The (10-10) face of Cu<sub>2</sub>FeAlO<sub>4</sub> (space group P-3m1) (9.8 Å film) was studied in r²SCAN, where its largest local magnetic moment (spin contribution) equals 3.986 Bohr magnetons. The point defect Cr<sub>Mg</sub> (site 1 of 2) in Mg<sub>3</sub>V<sub>2</sub>O<sub>8</sub> (space group Cmce) (1 in 6) was studied in PBEsol (remark: doubtful: differences from other cells or methods may come from unequal k-meshes, smearings or other settings), where its largest local magnetic moment (spin contribution) equals 2.683 Bohr magnetons. Within N12, CuFeSe<sub>2</sub> (space group P-42m) is found to have a largest local magnetic moment (spin contribution) of 2.897 Bohr magnetons. Within HSE06, the (110) face of FeF<sub>2</sub> (space group C2/m) (9.2 Å film) (remark: not the ground state) is found to have a largest local magnetic moment (spin contribution) of 3.598 Bohr magnetons. Within HSE06, rhombohedral NdOF is found to have a largest local magnetic moment (spin contribution) of 2.826 Bohr magnetons. The (001) face of LaCrS<sub>3</sub> (space group Pnma) (6.5 Å film) was studied in PBEsol, where its largest local magnetic moment (spin contribution) equals 2.773 Bohr magnetons. The (100) face of EuFCl (space group P4/nmm) (10.1 Å film) was studied in HSE06, where its largest local magnetic moment (spin contribution) equals 6.731 Bohr magnetons. Within mTASK, MnHfAs<sub>2</sub>O<sub>8</sub> (space group I-4m2) (remark: not the ground state) is found to have a largest local magnetic moment (spin contribution) of 4.716 Bohr magnetons. Within TASK, AgCrP<sub>2</sub>S<sub>6</sub> (space group P2/c) (remark: not the ground state) is found to have a largest local magnetic moment (spin contribution) of 3.338 Bohr magnetons. The point defect As<sub>Te</sub> (6-fold site) in Te<sub>4</sub>O<sub>9</sub> (space group R-3) (1 in 8) was studied in r²SCAN, where its largest local magnetic moment (spin contribution) equals 0.061 Bohr magnetons. Within HSE06, the (001) surface of MnO2 (space group Fd-3m) (4.0 Å film) (remark: not the ground state) is found to have a largest local magnetic moment (spin contribution) of 2.680 Bohr magnetons. Within HSE06, Sr<sub>3</sub>Fe<sub>2</sub>PbO<sub>9</sub> (space group P-3m1) is found to have a largest local magnetic moment (spin contribution) of 3.700 Bohr magnetons. Within HSE06, the point defect N<sub>i</sub><sup>0</sup> in Ca<sub>3</sub>InN<sub>3</sub> (space group Cmcm) (28-atom cell) (remark: doubtful: the result may have an error that comes from the set-up or the analysis) is found to have a largest local magnetic moment (spin contribution) of 0.151 Bohr magnetons. Within HLE17, Cs3MnI5 (space group I4/mcm) is found to have a largest local magnetic moment (spin contribution) of 4.502 Bohr magnetons. Within LDA, Zn<sub>17</sub>BS<sub>18</sub> (space group R3m) (remark: doubtful) is found to have a largest local magnetic moment (spin contribution) of 0.001 Bohr magnetons. The (10-10) surface of MnSe (space group P63mc) (7.2 Å film) was studied in HSE06 (remark: not the ground state), where its largest local magnetic moment (spin contribution) equals 4.561 Bohr magnetons. KCrO2 (space group P63/mmc) was studied in TM (remark: not the ground state), where its largest local magnetic moment (spin contribution) equals 2.829 Bohr magnetons. Na<sub>6</sub>CrFeSi<sub>2</sub>C<sub>2</sub>O<sub>14</sub> (space group Pm) was studied in HSE06 (remark: not the ground state), where its largest local magnetic moment (spin contribution) equals 3.942 Bohr magnetons. Within PBEsol, the (001) face of NdTeCl (space group P4/nmm) (8.0 Å film) is found to have a largest local magnetic moment (spin contribution) of 3.018 Bohr magnetons, a mean density of states in a window of roughly ±0.2 eV centred on E<sub>F</sub> of 1.296 states/eV per atom and a degree of spin polarisation around E<sub>F</sub> of 92.46 %. trirutile-type NiTa<sub>2</sub>O<sub>6</sub> was studied in EV93, where its largest local magnetic moment (spin contribution) equals 1.606 Bohr magnetons. Experiment gives it an ordered moment of 1.6 μB (for Ni, 1.5 K, neutron powder diffraction). The point defect V<sub>Al</sub><sup>0</sup> in In<sub>2</sub>Al<sub>2</sub>NP<sub>3</sub> (space group Pmm2) (32-atom cell) was studied in PBEsol, where its largest local magnetic moment (spin contribution) equals 0.093 Bohr magnetons. Ca4IrO6 (space group R-3c) was studied in PBEsol+SOC (remark: doubtful: the moment doesn't fit the electron count, so bands are partly filled on this k-mesh), where its largest local magnetic moment (spin contribution) equals 0.428 Bohr magnetons and its magnitude of the largest atomic orbital magnetic moment equals 0.353 Bohr magnetons. When it is measured, the ordered moment is 0.42 μB (for Ir, 4 K, neutron powder diffraction). MgVO<sub>3</sub> (space group Cmcm) was studied in r²SCAN+rVV10, where its largest local magnetic moment (spin contribution) equals 0.778 Bohr magnetons. The point defect Nb<sub>Si</sub> in Si<sub>2</sub>N<sub>2</sub>O (space group Cmc2<sub>1</sub>) (1 in 16) was studied in PBEsol+SOC (remark: doubtful: differences from other cells or methods may come from unequal k-meshes, smearings or other settings), where its largest local magnetic moment (spin contribution) equals 0.696 Bohr magnetons. The (001) face of VNbO<sub>4</sub> (space group I4<sub>1</sub>/a) (7.6 Å film) was studied in BEEF-vdW, where its largest local magnetic moment (spin contribution) equals 1.770 Bohr magnetons. Within PBEsol, the point defect Al<sub>Si</sub> (4-fold site) in PuPt<sub>2</sub>Si<sub>2</sub> (space group Cmme) (1 in 12) (remark: not the ground state; doubtful: the result may have an error that comes from the set-up or the analysis) is found to have a largest local magnetic moment (spin contribution) of 4.924 Bohr magnetons. Within r²SCAN, RbCrF6 (space group R-3) is found to have a largest local magnetic moment (spin contribution) of 1.006 Bohr magnetons. The (11-20) surface of Cr2InCl6 (space group P-31m) (12.4 Å film) was studied in r²SCAN, where its largest local magnetic moment (spin contribution) equals 3.503 Bohr magnetons. La<sub>4</sub>MnOS<sub>6</sub> (space group P6<sub>3</sub>mc) was studied in BEEF-vdW (remark: not the ground state), where its largest local magnetic moment (spin contribution) equals 4.267 Bohr magnetons. Within PBEsol+U, HoH<sub>2</sub>O<sub>2</sub>Cl (space group P2<sub>1</sub>/m) is found to have a largest local magnetic moment (spin contribution) of 3.946 Bohr magnetons. RbCaVI<sub>5</sub>Cl (space group P1) was studied in r²SCAN, where its largest local magnetic moment (spin contribution) equals 1.972 Bohr magnetons and its ΔH<sub>mix</sub> relative to RbCaVCl<sub>6</sub> (P312) and RbCaVI<sub>6</sub> (P312) equals -25.03 meV per atom. The (11-20) face of LaFe (space group R-3m) (3.9 Å film) was studied in HSE06 (remark: doubtful: the result may owe much to the strain of another method's geometry), where its largest local magnetic moment (spin contribution) equals 2.505 Bohr magnetons.